When the ordered ZnS0.8Te0.2 (100) surface (I-4m2, tetragonal) (d_slab = 3.9 Å) is calculated with DFT (LDA), the average distance from each atom to its closest neighbor is 2.244 Å, the distance between the top and bottom atomic planes of the slab is 7.876 Å and the shortest interatomic contact is 2.204 Å. When orthorhombic WB is calculated with DFT (r2SCAN), the density of electronic states g(E) within roughly 0.4 eV on either side of the Fermi level is 0.353 states/eV per atom. We ran DFT-PBE on the LaFeSi (100) surface (P4/nmm, tetragonal) (d_slab = 10.1 Å) (remark: doubtful) and found that its density of electronic states g(E) within roughly 0.2 eV on either side of the Fermi level is 1.173 states/eV per atom. We ran PW91 on neutral V_Sb (site 3 of 3) in Al6P2AsSb3 (Pmm2, orthorhombic) (calculated in a cell of 48 atoms) (remark: doubtful: the moment doesn't fit the electron count, so bands are partly filled on this k-mesh) and found that its total magnetic moment per cell is 0.834 Bohr magnetons and its largest local spin magnetic moment μ_spin is 0.046 Bohr magnetons. When the epsilon-Ag3Sn (100) surface (d_slab = 7.2 Å) is calculated with AM05, the vacuum work function is 4.30 eV. When O substituting for C in Hf5C2N3 (C2/m) (1 in 6) is calculated with DFT-PBEsol, the energy of substitution is -3.31 eV. We ran DFT (r2SCAN) on wolframite-type MgWO4 (P2/c) and found that its mean atomic volume is 10.9 Å3/atom. Measurements on MgWO4 (P2/c) find a volume of 10.98 Å³/atom (diffraction). We ran DFT (r2SCAN) on the Y2Hf2O7 (010) surface (C2/m, monoclinic) (d_slab = 14.1 Å) and found that its electron affinity χ is 1.71 eV. When Ti_La in La2O2Se (P-3m1, trigonal) (substituted fraction x = 1/12) is calculated with DFT-PBEsol, the cell length a is 4.007 Å, the c is 7.077 Å, the avg. dopant–NN distance (4 neighbors) is 1.938 Å and the volume change per atom is -2.235 %. We ran r²SCAN+D3(BJ) on a free-standing 2D crystal of ordered Zn0.75Cd0.25Cl2 (R-3m, rhombohedral) (1-layer-thick film) and found that its heat of formation is -1.31 eV per atom. When a (110)-oriented slab of Pd (~8 Å thick, outermost Pd replaced by Ag) is calculated with optB88-vdW, the density of electronic states g(E) within roughly 0.2 eV on either side of the Fermi level is 1.257 states/eV per atom. We ran DFT-PBE on In2SbP (P-4m2) and found that its bulk modulus B0 is 46 GPa. We ran MACE-MPA-0 (machine-learned potential) on InGa2Al3P6 (P31m) and found that its heat of formation is -0.48 eV per atom. When the AlCu (11-20) surface (R-3m, rhombohedral) (d_slab = 8.3 Å) is calculated with EAM (force field), the γ_surf is 1.43 J m⁻². When neutral P_As (site 1 of 2) in ordered AlP0.25As0.75 (Pmm2, orthorhombic) (32-site supercell, all Δμ = 0 relative to the elemental phases) is calculated with DFT (LDA) (remark: doubtful: it includes the strain energy of another functional's geometry), the energy of formation is -0.22 eV. When Al3BP4 (Cm, monoclinic) is calculated with DFT-PBE, the shortest interatomic contact is 2.051 Å.